{"compound": "TiAg", "space_group": "Pm-3m", "method": "GGA-PBE", "remark": "without LO-TO splitting", "maximum zone-center phonon frequency (no LO-TO splitting) [1/cm]": 170}
{"compound": "LiBeAs", "space_group": "P4/nmm", "method": "GGA-PBE", "K0 [GPa]": 55}
{"compound": "AuSn8Sb", "space_group": "C222", "system": "biaxially strained by +0.75% in the (001) plane", "method": "r²SCAN", "average volume per atom [Å^3/atom]": 27.8}
{"compound": "CrMoO6", "system": "2D sheet", "method": "r²SCAN", "hole effective mass (harmonic mean over directions) [m_0]": 1.194}
{"compound": "ZnGeN2", "space_group": "R3m", "system": "pressurized to 10 GPa", "method": "RPBE", "average volume per atom [Å^3/atom]": 11.7, "experimental value": "ZnGeN2 (Pna21) at ambient pressure: volume = 11.40 Å³/atom (diffraction)"}
{"compound": "Y3Sc2In3N8", "space_group": "Pm", "system": "under uniaxial strain of +3% in the [010] direction, other dimensions fixed", "method": "GGA-PBE", "remark": "doubtful", "strain energy per atom [meV/atom]": 8.051}
{"compound": "La3YO6", "space_group": "Pm", "system": "-1.5% (001) biaxial strain, out-of-plane dimension fixed", "method": "GGA-PBEsol", "remark": "doubtful", "hole effective mass (harmonic mean over directions) [m_0]": 1.510}
{"compound": "SiO2", "space_group": "P212121", "system": "biaxially strained by +1.5% in the (100) plane", "method": "GGA-PBE", "maximum first-shell O–neighbour separation r_max [Å]": 1.626, "strain along the (100) plane normal [%]": 0.369}
{"compound": "Pt", "method": "GGA-PBEsol", "average DOS within approximately ±0.2 eV of the Fermi level [states/eV per atom]": 1.778, "mean magnitude of the group velocity on the Fermi surface [10⁵ m/s]": 4.310, "Hill-averaged shear modulus GH [GPa]": 67.68, "Hill Young's modulus EH [GPa]": 188.4, "elastic constant C12 [GPa]": 255.5, "elastic constant C44 [GPa]": 80.26, "experimental value": "shear modulus = 63.7 GPa (single crystal, 300 K, inelastic X-ray scattering), Young's modulus = 170 GPa (fcc, 293 K), C12 = 250.7 GPa (cubic, single crystal), C44 = 76.5 GPa (fcc)"}
{"compound": "ScGaAl4N6", "space_group": "Cm", "method": "PET-OMAD-S+D3(BJ) (machine-learned potential)", "average volume per atom [Å^3/atom]": 11.0}
{"compound": "siderite (FeCO3)", "space_group": "R-3c", "method": "GGA-PBEsol", "remark": "doubtful: the run may have ended in a false, metastable or unconverged electronic or spin state", "average DOS within approximately ±0.2 eV of the Fermi level [states/eV per atom]": 0.902, "spin polarization near the Fermi level [%]": -100}
{"compound": "PtAuSn8", "space_group": "C222", "system": "biaxially strained by -1.2% in the (010) plane", "method": "PET-OMAD-S (machine-learned potential)", "strain energy per atom [meV/atom]": 2.189, "average of the two in-plane principal stresses (tension taken as positive) [GPa]": -1.204}